{"compound": "L12 Cu₃Pt", "system": "P = 3 GPa", "method": "PET-OMAD-S (machine-learned potential)", "vL (polycrystal) [km/s]": 4.578, "vt (polycrystal) [km/s]": 2.196, "θD^el [K]": 319.9}
{"compound": "cubic Li₂S", "system": "P = 5 GPa", "method": "HSE06@PBE", "calculated E_gap [eV]": 4.25}
{"compound": "tetragonal TaW₇", "space_group": "P4̄m2", "method": "PBE", "DOS near EF (about ±0.2 eV) [states/eV per atom]": 0.439}
{"compound": "NaLi7Se4", "space_group": "P-43m", "method": "GW (G0W0 from PBEsol)", "calculated E_gap [eV]": 4.41}
{"compound": "cubic KO₃Ta", "space_group": "Pm3̄m", "system": "P = 10 GPa", "method": "PBEsol", "effective mass of electrons [mₑ]": 0.37, "expt.": "KO3Ta (perovskite, Pm-3m) at ambient pressure: electron mass = 0.69 m_e"}
{"compound": "rhombohedral N₃Na", "space_group": "R3̄m", "system": "initial space group R3̄m", "method": "r2SCAN", "cell length a [Å]": 3.587, "cell parameter along the c axis [Å]": 15.27, "density [g/cm³]": 1.903, "avg. NN distance rNN [Å]": 1.505, "shortest distance between sodium and a neighbouring atom [Å]": 2.481, "expt.": "a = 3.646, c = 15.223 Å (diffraction), density = 1.846 g/cm³ (F5_1, trigonal)"}
{"compound": "In3P2As", "space_group": "I-4m2", "method": "PBEsol", "density [g/cm³]": 5.061, "avg. NN distance rNN [Å]": 2.566, "cell length a [Å]": 4.208, "cell parameter along the c axis [Å]": 17.84, "⟨d⟩ from the In site to its 4 NNs [Å]": 2.576}
{"compound": "cubic GePtZr", "space_group": "F4̄3m", "method": "GW (G0W0 from PBE)", "calculated E_gap [eV]": 1.51}
{"compound": "tetragonal ordered In₀.₅Sc₀.₅N", "space_group": "P4̄m2", "method": "PET-OMat-S (machine-learned potential)", "lowest optical-branch frequency at the BZ center (negative for an imaginary mode) [1/cm]": 156.4}
{"compound": "trigonal ordered Mg₀.₅Zn₀.₅Se", "space_group": "P3m1", "method": "PBE", "directionally averaged hole effective mass (harmonic mean) [mₑ]": 0.345}
{"compound": "cuprite Cu₂O", "method": "r2SCAN", "V/N [A^3/atom]": 12.9, "expt.": "volume = 12.97 Å³/atom (diffraction)"}
{"compound": "orthorhombic NbW", "space_group": "Cmme", "method": "vdW-DF", "V/N [A^3/atom]": 17.5}
{"compound": "tetragonal CoSn₂", "space_group": "I4/mcm", "method": "PET-OMat-S (machine-learned potential)", "V/N [A^3/atom]": 18.6, "expt.": "volume = 18.42 Å³/atom (diffraction)"}
{"compound": "CdZn2Se3", "space_group": "I-4m2", "system": "on the lattice of MgZn2Se3", "method": "HSE06@PBE", "calculated E_gap [eV]": 2.00}
{"compound": "cubic BN", "space_group": "F4̄3m", "system": "P = 4 GPa", "method": "RPBE", "effective mass of electrons [mₑ]": 0.39}
{"compound": "Zr2CN", "space_group": "P4/mmm", "method": "PBEsol", "bulk resistivity × MFP, basal plane [10⁻¹⁶ Ω m²]": 11.71, "out-of-plane (c-axis) ρλ product [10⁻¹⁶ Ω m²]": 10.58}